We ran PBEsol on Cd2S3Se2Zn3 [R3m] (-3% uniaxial strain along [0001]) and found that its mean atomic volume is 22.4 Å^3/atom.

We ran PW91 on willemite-II silicon nitride and found that its mean atomic volume is 9.7 Å^3/atom. As measured, Si3N4 (P63/m) has a volume of 10.39 Å³/atom (150 K, diffraction).

We ran PBE on Ba2O6SnTi [P4/mmm] (-1% biaxial strain in the (110) plane) and found that its mean atomic volume is 13.7 Å^3/atom.

We ran r²SCAN+D3(BJ) on HfNbO8VZr [I-4] (at 3 GPa) and found that its mean atomic volume is 10.5 Å^3/atom.

When CdMg3S6Zn2 [P3m1] is calculated with PBEsol, the mean atomic volume is 22.2 Å^3/atom.

When sodium chloride (NaCl) is calculated with PBE, the mean atomic volume is 23.1 Å^3/atom. Measurements on it find a volume of 22.19 Å³/atom (diffraction).

We ran PBEsol on Zr4Al2CN [P-3m1] and found that its mean atomic volume is 16.5 Å^3/atom.

We ran LDA on BaTiO2S [Pm] and found that its mean atomic volume is 17.1 Å^3/atom.

We ran PBEsol on Ga4SbP3As2 [Cm] (-2% biaxial strain in the (001) plane) and found that its mean atomic volume is 22.2 Å^3/atom.

We ran Stillinger-Weber (force field) on Cd5HgS2Se4 [P3m1] and found that its mean atomic volume is 26.8 Å^3/atom.

When N3NbTa2 [P-6] is calculated with MACE-MPA-0 (machine-learned potential), the mean atomic volume is 11.4 Å^3/atom.

When zinc-blende InP [F-43m] is calculated with r²SCAN+D3(BJ), the mean atomic volume is 25.4 Å^3/atom. In experiments on it, the volume is 25.27 Å³/atom (diffraction).

We ran LDA on AlAsIn2Sb2 [Imm2] (-4.5% biaxial strain in the (001) plane) and found that its mean atomic volume is 28.4 Å^3/atom.

We ran PBE on CeNi4Cd [F-43m] and found that its mean atomic volume is 14.8 Å^3/atom. Experimentally, CeNi4Cd (F-43m) has a volume of 14.72 Å³/atom (diffraction).

We ran PBE on CrCsP2Se7 [C2] (+0.5% uniaxial strain along [100]) and found that its mean atomic volume is 31.9 Å^3/atom.

When O9Pb3Ti2Zr [Cmmm] is calculated with SevenNet-0 (machine-learned potential), the mean atomic volume is 13.4 Å^3/atom.

When AgIn [P4/mmm] (+1.2% biaxial strain in the (001) plane) is calculated with PBE, the mean atomic volume is 21.6 Å^3/atom.

When AlAsFeMn [P2_1] (-1% uniaxial strain along [100]) is calculated with PET-OMat-S (machine-learned potential), the mean atomic volume is 13.0 Å^3/atom.

When ordered Ga0.5Al0.5As [R3m] is calculated with PBEsol, the mean atomic volume is 22.8 Å^3/atom.

We ran r2SCAN on wurtzite gallium antimonide and found that its mean atomic volume is 28.8 Å^3/atom.

When Ba2O6PbTi [P4/mmm] is calculated with SevenNet-0 (machine-learned potential), the mean atomic volume is 14.8 Å^3/atom.

We ran LDA on PZT 50/50 (Pb2ZrTiO6) [P4mm] (-1.5% biaxial strain in the (001) plane) and found that its mean atomic volume is 13.0 Å^3/atom.

When Au3PdSb [P2/m] is calculated with LDA, the mean atomic volume is 18.8 Å^3/atom.

We ran PBEsol on CaZn3O4 [Fmm2] (I-42m order) (remark: doubtful: it relaxed to a cell whose proportions differ from the given one's by over 8%) and found that its mean atomic volume is 13.0 Å^3/atom.